Computed values

monoclinic ordered GaSe0.5S0.5 (P2/m, no. 10) was studied in MACE-MPA-0+D3(BJ) (machine-learned potential), where its volume equals 23.5 Å³/atom.
tetragonal Ta2MoPt (P4/mmm, no. 123) was studied in PBEsol, where its volume equals 16.4 Å³/atom.
cubic YRhTe (F-43m, no. 216) was studied in mBEEF, where its volume equals 22.5 Å³/atom.
Sn3PbSi2 (I-4m2) was studied in r²SCAN+rVV10, where its volume equals 30.4 Å³/atom.
Hf6CN (P312) was studied in SCAN, where its volume equals 17.3 Å³/atom.
Within PBEsol, tetragonal CaNi2Ga2 (P4/nmm, no. 129) is found to have a volume of 16.2 Å³/atom.
Within PBEsol, rhombohedral Co2PtNi3 (R-3m, no. 166) is found to have a volume of 11.3 Å³/atom.
monoclinic K4AuCuAs2 (C2/m, no. 12) was studied in MACE-MPA-0 (machine-learned potential), where its volume equals 29.2 Å³/atom.
Sc4FeTe (C2/c) was studied in r²SCAN, where its volume equals 22.2 Å³/atom.
Within PBEsol, rhombohedral AgInTe2 (R3m, no. 160) is found to have a volume of 33.1 Å³/atom. Experimentally, AgInTe2 (I-42d) has a volume of 33.02 Å³/atom (diffraction).
Within PBEsol, monoclinic CuRu4Ni3 (P2/m, no. 10) is found to have a volume of 12.2 Å³/atom.
Within PBEsol, tetragonal CdScBi (P4/nmm, no. 129) is found to have a volume of 25.3 Å³/atom.
Within HSE06, cubic Na2LiCoH6 (Fm-3m, no. 225) is found to have a volume of 8.6 Å³/atom.
Within PET-OMAD-S (machine-learned potential), hexagonal Ti2Sn (P63/mmc, no. 194) is found to have a volume of 17.7 Å³/atom. Measurements on it find a volume of 17.81 Å³/atom (diffraction).
Within HSE06, trigonal Al3NiPt (P3m1, no. 156) is found to have a volume of 14.8 Å³/atom.
Within TM, orthorhombic Ti2VSi2Ge (Cmmm, no. 65) is found to have a volume of 14.1 Å³/atom.
Within HSE06, β-tridymite SiO2 (P63/mmc) is found to have a volume of 16.9 Å³/atom. In the lab, it shows a volume of 15.23 Å³/atom (diffraction).
Within r²SCAN, rhombohedral Li4BaAs2 (R-3m, no. 166) is found to have a volume of 20.7 Å³/atom.
Within HSE06, triclinic KInIBr2 (P1, no. 1) is found to have a volume of 40.1 Å³/atom.
Within r²SCAN, tetragonal La4Al3FeC4N4 (I-42m, no. 121) is found to have a volume of 13.2 Å³/atom.
monoclinic ordered Cd0.4Zn0.6Se0.2S0.2Te0.6 (Cm, no. 8) was studied in PBEsol, where its volume equals 27.3 Å³/atom.
MnFe3Co2Si2 (P-4m2) was studied in PBEsol, where its volume equals 10.6 Å³/atom.
cubic Ga3BN4 (P-43m, no. 215) was studied in HSE06, where its volume equals 9.8 Å³/atom.
Within PET-OMAD-S (machine-learned potential), PtCoO2 (R-3m) is found to have a volume of 10.1 Å³/atom.